| compound | symmetry | measured | functional | result |
|---|---|---|---|---|
| CaAl<sub>2</sub>Ga<sub>4</sub> | I4/mmm, #139 | - | BEEF-vdW | density of states within about 0.2 eV of the Fermi level 0.425 states/eV per atom |
| 1T-tin(IV) selenide | P-3m1, #164 | thermal conductivity 6.9 W/(m K) (single crystal, in the basal plane, 300 K, laser flash) | rVV10 | lowest optical phonon at the zone centre (negative if imaginary) 118.2 cm⁻¹; lattice thermal conductivity across the c axis at 300 K 5.207 W/(m K) |